KYbSiS4 [P21] by PBE+D3 → total magnetic moment per atom 0.13 μ_B/atom
orthorhombic BaSm2CuO5 [Pnma] by RPBE (remark: in its own antiferromagnetic order; 4f moments left out) → total magnetic moment per atom 0.00 μ_B/atom
NaBH4 [P42/nmc] by PBE0 → incompressibility 20 GPa [expt.: bulk modulus = 22.2 GPa (tetragonal)]
monoclinic strontium magnesium fluoride (SrMgF4) [P21], r²SCAN-relaxed geometry by CAM-B3LYP → theoretical direct gap E_g^dir 12.31 eV
aluminum (Al) by OFR2 → elastic stiffness coefficient c33 137 GPa, elastic stiffness coefficient c44 44.6 GPa, elastic stiffness coefficient c66 44.6 GPa [expt.: C44 = 28.5 GPa (single crystal, 293 K, ultrasonic)]
triclinic Ag6Mo10O33 [P-1] by RPBE (remark: it relaxed far from the starting structure) → heat of formation -1.52 eV atom⁻¹
tetragonal thorium oxytelluride (ThOTe) [P4/nmm] by r2SCAN (remark: it relaxed far from the starting structure) → heat of formation -2.90 eV atom⁻¹
alpha-BaZn2As2 by PBE+D3 → volume 22.6 Å3/atom [expt.: volume = 23.19 Å³/atom (diffraction)]
orthorhombic YF3 [Pnma] by HSE06 → volume 12.4 Å3/atom [expt.: volume = 11.95 Å³/atom (diffraction)]
HoVO4 [I41/amd] by PBE+U → incompressibility 131 GPa [expt.: bulk modulus = 143 GPa (powder, high-pressure X-ray diffraction in argon)]
euclase (BeAlSiO4(OH)) by PBEsol → incompressibility 147 GPa [expt.: bulk modulus = 159 GPa (euclase, single crystal, isothermal, pressure derivative assumed 4, static compression)]
orthorhombic trinickel boride (Ni3B) [Pnma] by r2SCAN → heat of formation -0.24 eV atom⁻¹ [expt.: formation enthalpy = -88.9 kJ/mol (orthorhombic, 298 K)]